{"formula": "Y3Pd2Zn", "sg": "P-3m1", "xc": "r²SCAN", "lattice parameter along the a axis [Å]": 4.975, "unit-cell edge length c [Å]": 12.21, "ρ_calc [g/cm^3]": 6.915, "mean nearest-neighbour distance [Å]": 3.015, "smallest interatomic separation [Å]": 2.989}
{"formula": "ScIrO4", "sg": "P21/c", "xc": "r²SCAN", "lattice parameter along the a axis [Å]": 7.388, "b [Å]": 5.118, "unit-cell edge length c [Å]": 7.172, "ρ_calc [g/cm^3]": 7.497, "mean nearest-neighbour distance [Å]": 1.958, "cell angle beta (conventional cell) [degrees]": 100.3}
{"formula": "epsilon1-tricopper germanide", "sg": "Pmmn", "lab value": "a = 4.2 Å (on the paper's own axes)", "xc": "r²SCAN", "lattice parameter along the a axis [Å]": 4.176, "b [Å]": 5.246, "unit-cell edge length c [Å]": 4.522, "ρ_calc [g/cm^3]": 8.827, "mean nearest-neighbour distance [Å]": 2.569, "smallest interatomic separation [Å]": 2.559}
{"formula": "ScCu2Al3", "sg": "P6/mmm", "xc": "r²SCAN", "lattice parameter along the a axis [Å]": 5.202, "unit-cell edge length c [Å]": 3.988}
{"formula": "Li5CuO4", "sg": "C2/m", "xc": "HSE06", "lattice parameter along the a axis [Å]": 4.604, "b [Å]": 9.147, "unit-cell edge length c [Å]": 4.589}
{"formula": "Yb2Pd2In", "sg": "P4/mbm", "case": "lead on the indium site, substituted fraction x = 1/6", "xc": "r²SCAN", "lattice parameter along the a axis [Å]": 7.529, "unit-cell edge length c [Å]": 3.852, "mean distance between the dopant and its 4 nearest neighbours [Å]": 3.043, "ΔV/V (per-atom volumes) [%]": 0.352}
{"formula": "FeCoNiAl", "sg": "F-43m", "case": "iridium on the cobalt site, substituted fraction x = 1/8", "xc": "PBEsol", "lattice parameter along the a axis [Å]": 5.677, "mean distance between the dopant and its 8 nearest neighbours [Å]": 2.520, "ΔV/V (per-atom volumes) [%]": 1.384}
{"formula": "ordered Ga0.6Al0.4Sb", "sg": "C2", "case": "boron on the aluminum site, substituted fraction x = 1/8", "xc": "r²SCAN", "lattice parameter along the a axis [Å]": 13.63, "b [Å]": 6.108, "unit-cell edge length c [Å]": 9.642, "mean distance between the dopant and its 4 nearest neighbours [Å]": 2.361, "ΔV/V (per-atom volumes) [%]": -2.312}
{"formula": "LaY2In9", "sg": "P4/mmm", "case": "Zr substituting for Y, 1 in 4", "xc": "r²SCAN", "lattice parameter along the a axis [Å]": 4.642, "unit-cell edge length c [Å]": 13.92, "mean distance between the dopant and its 12 nearest neighbours [Å]": 3.220, "ΔV/V (per-atom volumes) [%]": -1.445}
{"formula": "Li5ReO6", "sg": "C2/m", "case": "lead on the lithium site (site 1 of 3), substituted fraction x = 1/20", "xc": "r²SCAN", "lattice parameter along the a axis [Å]": 5.165, "b [Å]": 8.785, "unit-cell edge length c [Å]": 5.118, "ΔV/V (per-atom volumes) [%]": 7.537}
{"formula": "Sr3Pd2As3", "sg": "P21/m", "xc": "r²SCAN", "lattice parameter along the a axis [Å]": 4.354, "b [Å]": 16.02, "unit-cell edge length c [Å]": 6.061}
{"formula": "La2YSb2", "sg": "P4/mbm", "case": "tin on the antimony site, substituted fraction x = 1/16", "xc": "r²SCAN", "lattice parameter along the a axis [Å]": 8.468, "unit-cell edge length c [Å]": 4.452, "mean distance between the dopant and its 9 nearest neighbours [Å]": 3.342, "ΔV/V (per-atom volumes) [%]": 0.091}
{"formula": "SnFBr", "sg": "P21/m", "case": "chlorine on the fluorine site, substituted fraction x = 1/12", "xc": "r²SCAN+rVV10", "lattice parameter along the a axis [Å]": 6.241, "b [Å]": 4.505, "unit-cell edge length c [Å]": 6.325, "mean distance between the dopant and its 5 nearest neighbours [Å]": 2.818, "ΔV/V (per-atom volumes) [%]": 3.259}
{"formula": "YPt2Pd", "sg": "P4/mmm", "case": "Ni substituting for Pt, 1 in 16", "xc": "r²SCAN", "lattice parameter along the a axis [Å]": 4.055, "unit-cell edge length c [Å]": 4.155, "mean distance between the dopant and its 12 nearest neighbours [Å]": 2.861, "ΔV/V (per-atom volumes) [%]": -0.633}
{"formula": "HfFeGe", "sg": "P4/nmm", "xc": "PBEsol", "lattice parameter along the a axis [Å]": 3.839, "unit-cell edge length c [Å]": 6.213, "ρ_calc [g/cm^3]": 11.13, "mean nearest-neighbour distance [Å]": 2.498, "smallest interatomic separation [Å]": 2.397}
{"formula": "Fe2NiAl3", "sg": "P4/mmm", "case": "lead on the aluminum site (next to 6 Al and 8 Fe), substituted fraction x = 1/12", "xc": "PBEsol", "lattice parameter along the a axis [Å]": 2.891, "unit-cell edge length c [Å]": 8.549, "mean distance between the dopant and its 14 nearest neighbours [Å]": 2.700, "ΔV/V (per-atom volumes) [%]": 3.274}
{"formula": "Nb2TiVO8", "sg": "Imm2", "case": "S substituting for O (site 1 of 4), 1 in 24", "xc": "r²SCAN", "lattice parameter along the a axis [Å]": 6.878, "b [Å]": 6.637, "unit-cell edge length c [Å]": 6.073, "mean distance between the dopant and its 3 nearest neighbours [Å]": 2.306, "ΔV/V (per-atom volumes) [%]": 3.612}
{"formula": "cadmium indium selenide (CdIn2Se4)", "sg": "Fmm2", "case": "scandium on the indium site (site 2 of 2), substituted fraction x = 1/8", "xc": "r²SCAN", "lattice parameter along the a axis [Å]": 8.264, "b [Å]": 8.264, "unit-cell edge length c [Å]": 24.03, "mean distance between the dopant and its 4 nearest neighbours [Å]": 2.580, "ΔV/V (per-atom volumes) [%]": 0.240}
{"formula": "CoPt6In", "sg": "Pmmm", "case": "Ni substituting for Co, 1 in 4", "xc": "PBEsol", "lattice parameter along the a axis [Å]": 3.911, "b [Å]": 3.913, "unit-cell edge length c [Å]": 7.846, "mean distance between the dopant and its 12 nearest neighbours [Å]": 2.724, "ΔV/V (per-atom volumes) [%]": -0.093}
{"formula": "Ag2HgSiS4", "sg": "Pmn21", "xc": "r²SCAN", "lattice parameter along the a axis [Å]": 7.667, "b [Å]": 7.038, "unit-cell edge length c [Å]": 6.636}
{"formula": "ScPtNiSn", "sg": "F-43m", "xc": "r²SCAN", "lattice parameter along the a axis [Å]": 6.409, "ρ_calc [g/cm^3]": 10.53, "mean nearest-neighbour distance [Å]": 2.775, "smallest interatomic separation [Å]": 2.775}
{"formula": "Hf3Zr3NbN8", "sg": "R-3m", "case": "tungsten on the zirconium site, substituted fraction x = 1/6", "xc": "PBEsol", "lattice parameter along the a axis [Å]": 6.324, "unit-cell edge length c [Å]": 15.42, "mean distance between the dopant and its 6 nearest neighbours [Å]": 2.224, "ΔV/V (per-atom volumes) [%]": -1.425}
{"formula": "CaMg4Rh", "sg": "Pmma", "case": "Cd substituting for Mg (6-fold site), 1 in 16", "xc": "r²SCAN", "lattice parameter along the a axis [Å]": 8.682, "b [Å]": 4.193, "unit-cell edge length c [Å]": 7.563, "mean distance between the dopant and its 2 nearest neighbours [Å]": 2.715, "ΔV/V (per-atom volumes) [%]": -0.306}
{"formula": "ScCu2Si", "sg": "Cmcm", "xc": "r²SCAN", "lattice parameter along the a axis [Å]": 3.848, "b [Å]": 9.475, "unit-cell edge length c [Å]": 6.356}